La2Pt8NiPd (No. 191), (10-10) in-plane biaxial strain of +2% | HSEsol | calculated bandgap 0.00 eV
Mg2AgO6Cl (R3) | EV93 | near-Fermi-level density of states (DOS, window half-width ≈ 0.2 eV) 0.946 states/eV per atom
SnGe4S5 (No. 71) | DFT-PBEsol | calculated bandgap 0.00 eV
stannite-type copper zinc silicon sulfide | PET-OMat-S (machine-learned potential) | average volume per atom 18.3 Å³ per atom [observed: Cu2ZnSiS4 (Pmn21): volume 18.26 Å³/atom (296 K, diffraction)]
UNi2P2 (No. 139) | DFT-PBEsol | average volume per atom 13.6 Å³ per atom
NbGeO4 (Cmmm), -2% biaxial strain in the (001) plane | DFT-r2SCAN | longest Nb bond length in the first coordination shell 2.050 Å | strain along the (001) plane normal 1.743 %
YGeSi (No. 63) | DFT-HSE06 | ΔEf -0.62 eV per atom
Hf2PdNi3Al2 (No. 156), ε_[11-20] = -0.5%, uniaxial | DFT-r2SCAN | average lateral strain 0.164 %